Within DFT-PBE, the point defect Bi_Hf in a sheet of HfSSe (doped with 25% bismuth) (remark: doubtful) is found to have an electron work function of 5.9 eV.

Within PBE+D3(BJ), the neutral point defect v_Bi in monoclinic TaBiS4 (space group Cm) (36 atoms per supercell) is found to have a mean density of states in a window of roughly ±0.4 eV centred on EF of 0.305 states/eV per atom.

Within PBEsol+D3, the tetragonal AgLi (001) surface (space group I41/amd) (film 7.5 angstroms in thickness) is found to have an electron work function of 3.4 eV.

trigonal RuTiZrSr3O9 (space group P3m1) was studied in DFT-PBEsol, where its mean density of states in a window of roughly ±0.4 eV centred on EF equals 0.209 states/eV per atom, its spin polarization near EF equals -54.69 % and its maximum spin magnetic moment on a single atom equals 1.027 μB.

Within DFT-PBEsol, a (0001) slab of TaGe2 (thickness: approx. 9 Å) is found to have a mean density of states in a window of roughly ±0.2 eV centred on EF of 0.686 states/eV per atom.

Au substituting for Pt (next to 3 Ge, 4 Pd and 3 Si) in Pt2Pd2GeSi3 (space group Pm) (25% Au) was studied in DFT (r2SCAN), where its mean density of states in a window of roughly ±0.4 eV centred on EF equals 0.287 states/eV per atom.

Within PET-OMAD-S (machine-learned potential), BeZnCdTe3 (space group Cc) is found to have a volume per atom of 28 A^3/atom.

The (0001) surface of β-Ge3N4 (space group P63/m) (7.7 Å film) was studied in PET-MAD-S 1.6 (machine-learned potential), where its surface formation energy equals 2.3 J/m^2.

The (010) surface of CaPtGa (space group Pnma) (6.6 Å film) was studied in DFT-PBEsol (remark: doubtful), where its mean density of states in a window of roughly ±0.2 eV centred on EF equals 0.493 states/eV per atom.

Experimentally, In5P3As2 (alloy, F-43m) has a band gap of 0.93 eV (film, 4 K, photoluminescence). Within hybrid DFT (HSE06), In5P3As2 (space group I-4m2) is found to have a calculated minimum direct band gap of 1.010 eV.

Within MACE-MPA-0 (machine-learned potential), the neutral point defect v_S in rhombohedral LuNaS2 (space group R-3m) (28-atom cell, chemical potentials of the pure elements) is found to have a formation enthalpy of 4.4 eV.

The neutral point defect Mg_P in tetragonal Pd5MgP (space group P4/mmm) (28-atom cell, chemical potentials of the pure elements) was studied in PET-OMAD-S (machine-learned potential), where its formation enthalpy equals 2.2 eV.